Computed values

1. indium(III) chloride, 2D sheet: PBEsol calculated band gap 3.97 eV
2. wurtzite InN (P63mc), -1.2% biaxial strain in the (11-20) plane: GFN1-xTB (tight binding) energy relative to the unstrained structure 2.018 meV per atom, mean biaxial stress (tension positive) -1.571 GPa
3. ordered W0.25Mo0.75Se2 (Pmm2, No. 25), -2.4% (010) biaxial strain: rev-vdW-DF2 unit cell dimension a 3.223 Å, b-axis length 13.23 Å, lattice parameter c 5.583 Å, calculated density 7.699 g/cm³, average nearest-neighbor distance 2.524 Å, minimum distance from Mo to its nearest neighbors 2.522 Å
4. TlSrHg2 (Fm-3m, No. 225): PBEsol (remark: without LO-TO splitting) ω_max(Γ) 114 cm-1
5. ordered Co2Si0.25Ge0.75 (P-6m2, No. 187): optB88-vdW max. atomic spin moment m_s 0.012 μB
6. FeCoNiSi6 (Imm2, No. 44): PBEsol formation enthalpy -0.52 eV per atom
7. Pb7GeO8 (Cm): rev-vdW-DF2 atomic volume 18.6 Å³/atom
8. CeIr3 (R-3m, No. 166): PBEsol calculated density 17.03 g/cm³, average nearest-neighbor distance 2.732 Å, unit cell dimension a 5.263 Å, lattice parameter c 26.22 Å, average distance from the Ce site to its first coordination shell 3.244 Å; vs measured: a = 5.294, c = 26.213 Å (rhombohedral PuNi3-type, hexagonal setting, powder X-ray diffraction)
9. Bi2SeTe2 (Cm, No. 8): r2SCAN+D3(BJ) formation enthalpy -0.24 eV per atom; vs measured: Bi2SeTe2 (R-3m): formation enthalpy = -101.6 kJ/mol (powder, 298 K, EMF of concentration cells)
10. ordered Hf0.5Zr0.5TiN (P21, No. 4), (010) in-plane biaxial strain of -3.6%, no out-of-plane cell relaxation: PBE DOS near E_F (about ±0.4 eV) 0.498 states/eV per atom, energy relative to the unstrained structure 53.31 meV per atom, mean biaxial stress (tension positive) -17.11 GPa
11. Ca3NSb (Pm-3m, No. 221), cell parameters taken from Ca3NBi: GLLB-SC electron effective mass 0.26 m_0
12. Nb2AlC MAX phase, -0.75% (0001) biaxial strain: PBE atomic volume 14.5 Å³/atom
13. AgCd2FeTe4 (Cm, No. 8), +2% (001) biaxial strain: PBE DOS near E_F (about ±0.2 eV) 0.567 states/eV per atom, electron spin polarization in an energy window around E_F -31.51 %, max. atomic spin moment m_s 3.256 μB, energy relative to the unstrained structure 3.301 meV per atom, mean biaxial stress (tension positive) 0.855 GPa
14. NbWO4 (Cmmm, No. 65), uniaxial strain ∥ [100]: -1.6%: PBE atomic volume 11.5 Å³/atom
15. NbMoS4 (P-6m2, No. 187): PBE+D3(BJ) calculated density 4.879 g/cm³, average nearest-neighbor distance 2.433 Å, unit cell dimension a 3.226 Å, lattice parameter c 11.97 Å, mean distance between the niobium site and the 6 closest atoms 2.451 Å
16. ordered Sn0.125Si0.375Ge0.5 (P-43m, No. 215), +1% (001) biaxial strain: PBE (remark: without LO-TO splitting) ω_max(Γ) 371 cm-1
17. WReSe4 (P-6m2, No. 187): PBE+D3(BJ) atomic volume 19.6 Å³/atom
18. SrSbBr (Fmmm, No. 69): PBE atomic volume 34.5 Å³/atom
19. zinc-blende gallium(III) nitride: PBE atomic volume 11.8 Å³/atom; vs measured: GaN (P63mc): volume = 11.52 Å³/atom (diffraction)
20. CaPdF6 (R-3, No. 148): PBE static dielectric constant κ 5.4
21. NbSn2 (Fddd, No. 70): r²SCAN atomic volume 22.5 Å³/atom; vs measured: volume = 22.19 Å³/atom (diffraction)
22. MgCu2-type SrAl2 (Fd-3m, No. 227): PBEsol VRH Poisson's ratio 0.193, v_L (polycrystal) 5.544 km/s, aggregate shear-wave velocity V_S 3.419 km/s, Debye temperature Θ_D from the average sound velocity 394.8 K
23. shandite-type Ni3Sn2S2 (R-3m, No. 166), +3% (11-20) biaxial strain: PBEsol atomic volume 16.3 Å³/atom; vs measured: unstrained Ni3Sn2S2 (R-3m): volume = 16.19 Å³/atom (diffraction)
24. Sn2SiGe3 (P3m1, No. 156), -0.75% (0001) biaxial strain: r²SCAN unit cell dimension a 4.154 Å, lattice parameter c 20.79 Å, calculated density 5.166 g/cm³, average nearest-neighbor distance 2.530 Å, minimum distance from Sn to its nearest neighbors 2.567 Å, longest Sn bond length in the first coordination shell 2.668 Å
25. hcp metallic lithium: PBEsol (remark: without LO-TO splitting) ω_max(Γ) 319 cm-1
26. Ce2SnPbO6 (R3), +3% biaxial strain in the (0001) plane: PBEsol unit cell dimension a 6.359 Å, lattice parameter c 14.58 Å, calculated density 6.851 g/cm³, average nearest-neighbor distance 2.223 Å, minimum distance from O to its nearest neighbors 2.198 Å, longest O bond length in the first coordination shell 2.358 Å
27. Nb2SnO6 (P-3m1, No. 164), under 6 GPa pressure: r²SCAN calculated lowest direct band-gap energy E_dir 1.180 eV
28. In4Se3S (Pm): PBE+D3(BJ) (remark: without LO-TO splitting) ω_max(Γ) 270 cm-1
29. ordered KCd0.5Zn0.5P (P-6m2, No. 187): PBEsol min. optical phonon freq. at Γ (imag. as negative) 52.21 cm-1
30. Rb2Pd3Se4 (Fddd, No. 70): rev-vdW-DF2 formation enthalpy -0.67 eV per atom
31. CdI2-type hafnium disulphide: PBE+D3(BJ) calculated density 6.242 g/cm³, average nearest-neighbor distance 2.536 Å, unit cell dimension a 3.598 Å, lattice parameter c 5.755 Å, mean distance between the sulfur site and the 3 closest atoms 2.536 Å; vs measured: density = 6.03 g/cm³ (hexagonal, theoretical density), a = 3.64, c = 5.84 Å (hexagonal)
32. trigonal Se (P3221): r2SCAN+rVV10 atomic volume 26.9 Å³/atom; vs measured: volume = 27.10 Å³/atom (diffraction)